Simulation summary

wurtzite LiF (#186), external pressure of 6 GPa / GW (G₀W₀@PBE) / computed smallest direct gap: 12.39 eV [expt.: LiF (Fm-3m) at ambient pressure: band gap 13.6 eV (direct, at zone centre)]
ordered PbS0.5Se0.5 (#129), [100]–[001] shear strain: +0.75% / HSE06 / computed smallest direct gap: 0.854 eV [expt.: unstrained PbS0.5Se0.5 (alloy, Fm-3m): band gap 0.33 eV (300 K)]
ordered Ga0.5Al1.5O3 (#146), +1% uniaxial deformation along [11-20] / HSE06@PBE / computed smallest direct gap: 6.609 eV [expt.: Ga0.5Al1.5O3 (alloy, R-3c): band gap 7.88 eV (film, XPS energy-loss onset)]
ordered Mg0.5Hg0.5Se (#156) / PBEsol0 / computed smallest direct gap: 1.585 eV
AlB5N6 (Amm2), at 4.5 GPa / PBEsol+D3(BJ) / computed smallest direct gap: 2.584 eV
WMoSe2Te2 (#156), biaxially strained by +1% in the (0001) plane / GW (G₀W₀@PBE) / computed smallest direct gap: 1.452 eV
ordered MoSe0.25Te1.75 (#156), +1% uniaxial deformation along [1-100] / HSE06@PBE / computed smallest direct gap: 1.074 eV
GaAlO3 (R3c) / LDA / computed smallest direct gap: 3.706 eV [expt.: GaAlO3 (alloy, R-3c): band gap 6.45 eV (film, XPS energy-loss onset)]
cubic BAs, biaxially strained by +0.5% in the (001) plane / PBEsol / computed smallest direct gap: 3.129 eV [expt.: unstrained BAs (zinc blende, F-43m): smallest direct gap 4.12 eV (300 K, spectroscopic ellipsometry)]
hexagonal K3Sb / vdW-DF2 / computed smallest direct gap: 0.278 eV [expt.: band gap 1.1 eV (hexagonal, n-type photocathode)]
VOCl3 (P42/mnm), at 1.5 GPa / HSEsol / computed smallest direct gap: 2.084 eV
ordered Si0.75Ge0.25O2 (#5) / HSE06@PBE / computed smallest direct gap: 6.550 eV